Task: estimate the HSE06@PBE result for AlN (Fm-3m) (+1.2% shear strain between [001] and [110]).
Answer: calculated band gap 5.89 eV
In experiments on AlN (phase not stated), the band gap is 6.0 eV (gate dielectric).

Q: What does rVV10 give for CoPbH3 (Cmcm) (under 4 GPa)?
A: The longest Co bond length in the first coordination shell is 1.637 Å and the volume change is -8.385 %.

Task: estimate the GGA-PBE result for chalcopyrite NaPN2 (I-42d) ((001) biaxial strain, ε = -2.4%).
Answer: V/N 11.0 Å³ per atom
In experiments on unstrained NaPN2 (I-42d), the volume is 10.78 Å³/atom (diffraction).

Task: estimate the r²SCAN result for HfTa2MoC4 (R3m) (+1.5% strain applied along the [1-100] axis).
Answer: average strain perpendicular to the loading direction -0.352 %

Q: What does r2SCAN+D3(BJ)-ATM give for Ca4GeN4 (P21/c) ((010) biaxial strain, ε = +1.5%)?
A: The calculated Eg (direct) is 1.800 eV.

Task: estimate the GGA-PBE result for L12 NbRu3.
Answer: average DOS within approximately ±0.2 eV of the Fermi level 1.146 states/eV per atom and avg. Fermi velocity vF 4.772 10⁵ m/s

Task: estimate the PBE+D3(BJ) result for TaReSn2S8 (Pmm2).
Answer: V/N 20.4 Å³ per atom

Task: estimate the GGA-PBEsol result for Y2HfTiO7 (Cm) ((100) biaxial strain, ε = -0.5%).
Answer: longest Hf bond length in the first coordination shell 1.988 Å and lattice strain perpendicular to the (100) planes 0.501 %

Q: What does GGA-PBEsol give for ZnSiO3 (R32) (-3% strain applied along the [0001] axis)?
A: The strain energy Es is 9.968 meV atom⁻¹ and the uniaxial stress σ (positive in tension) is -11.68 GPa.

Q: What does GGA-PBE give for CsCl-type NiMn?
A: The formation energy per atom is -0.04 eV atom⁻¹.

Q: What does GGA-PBEsol give for GeSi2O6 (C222) (+1.5% strain applied along the [010] axis) (remark: doubtful)?
A: The reciprocal of the direction-averaged inverse hole effective mass is 3.362 mₑ.

Task: estimate the GGA-PBE result for high quartz (SiO2) ((10-10) biaxial strain, ε = -0.8%).
Answer: c-axis length 5.543 Å, density 2.390 g/cm³, average nearest-neighbor distance ⟨dNN⟩ 1.620 Å, minimum distance from Si to its nearest neighbors 1.618 Å, longest Si bond length in the first coordination shell 1.621 Å and lattice strain perpendicular to the (10-10) planes 0.800 %
In the lab, unstrained SiO2 (β-quartz, P6222) shows a = 5.02, c = 5.48 Å (single crystal, high-temperature phase, stable above 573 C) and a density of 2.53 g/cm³ (high-temperature phase).

Q: What does GGA-PBEsol give for InGaO3 (I4/mcm) (at 7.5 GPa)?
A: The volume change is -4.200 %.

Q: What does PBE0@PBE give for AgMgBO3 (C2/c) (keeping the NaMgBO3 lattice)?
A: The calculated Eg (direct) is 4.322 eV.

Task: estimate the r²SCAN result for TiSiC2 (R3m).
Answer: bulk modulus B0 191 GPa

Task: estimate the DFT-LDA result for Mg2BiBr (R3m).
Answer: V/N 31.7 Å³ per atom

Q: What does GGA-PBEsol give for LaCd2Ge2 (P-3m1)?
A: The formation energy per atom is -0.37 eV atom⁻¹.

Task: estimate the rev-vdW-DF2 result for In4AlPAs4 (Cm) ((010) biaxial strain, ε = -1%).
Answer: calculated band gap 0.19 eV

Task: estimate the optB88-vdW result for Fe2CoPd3Ni2 (Pmmm).
Answer: net magnetic moment μ 1.23 μB/atom

Q: What does r2SCAN+rVV10 give for FeSe (Fm-3m) (remark: not the ground state; doubtful: it includes the strain energy of another functional's geometry)?
A: The relative energy E_rel (reference: P4/nmm structure) is 11.35 meV atom⁻¹.

Q: What does PBE+U give for NaMn2O3 (R-3m)?
A: The largest on-site spin moment is 4.590 Bohr magnetons.

Task: estimate the PBE0 result for CsIF2 (R-3m).
Answer: calculated band gap 4.70 eV

Q: What does GGA-PBEsol give for In (P6/mmm)?
A: The unit-cell edge length a is 3.171 Å, the c-axis length is 3.020 Å, the density is 7.250 g/cm³ and the average nearest-neighbor distance ⟨dNN⟩ is 3.020 Å.
Experiment gives In (distorted ccp, I4/mmm) a density of 7.31 g/cm³.

Q: What does PET-OMat-S (machine-learned potential) give for Ni3Fe (R-3m) ((0001) biaxial strain, ε = +3%)?
A: The V/N is 11.5 Å³ per atom.
When unstrained Ni3Fe (Pm-3m) is measured, the volume is 11.14 Å³/atom (diffraction).